Calculated properties

Task: estimate the PBE+D3(BJ) result for CdHgBiF in P-6m2.
Answer: formation energy -0.46 eV per atom

Task: estimate the rev-vdW-DF2 result for Sn2SiS4 in P2_1/c (+4.5% uniaxial strain along [010]).
Answer: energy relative to the unstrained cell 3.382 meV/atom and uniaxial stress, positive in tension 1.021 GPa

Q: What does DFT-PBEsol give for Ti4GaC2Bi in P-6m2?
A: The calculated band gap is 0.00 eV.

Q: What does DFT-PBEsol give for a 2D sheet of hafnium zirconium selenide (HfZrSe4)?
A: The calculated band gap is 0.32 eV.

Q: What does SCAN give for Ga2NP in R3m (remark: doubtful: it includes the strain energy of another functional's geometry)?
A: The formation energy is -0.25 eV per atom.

Q: What does PET-MAD-S 1.6 (machine-learned potential) give for ruthenium cobalt platinum silicide (RuCoPtSi6) in Imm2 (+1.5% biaxial strain in the (100) plane) (remark: doubtful: it relaxed to a cell whose proportions differ from the given one's by over 8%)?
A: The energy relative to the unstrained cell is 2.936 meV/atom and the mean in-plane stress, positive in tension is 2.216 GPa.

Task: estimate the HSE03 result for NaKNiF4 in I4mm.
Answer: largest spin moment on one atom 1.796 μB

When NaNbO3 (Pbcm) is measured, the volume is 11.92 Å³/atom (diffraction).
Q: What does DFT-PBEsol give for sodium niobate in R3m?
A: The volume is 12.3 Å³ per atom.

In experiments on SiC (F-43m), the smallest direct gap is 6.0 eV (3C, 298 K).
Q: What does DFT-PBEsol give for zinc-blende silicon carbide?
A: The calculated smallest direct gap is 4.443 eV.

Q: What does DFT (LDA) give for In2PAs in P-4m2?
A: The lowest optical phonon at the zone centre (negative if imaginary) is 57.01 cm⁻¹.

Task: estimate the GFN1-xTB (tight binding) result for Ge9Si5 in R3m.
Answer: elastic Debye temperature 355.2 K

Q: What does DFT-PBEsol give for GeSiO4 in C222_1 (+2.4% shear strain between [010] and [100])?
A: The hole mass (harmonic mean over directions) is 2.671 m_e, the energy relative to the unstrained cell is 0.632 meV/atom and the shear stress is 0.650 GPa.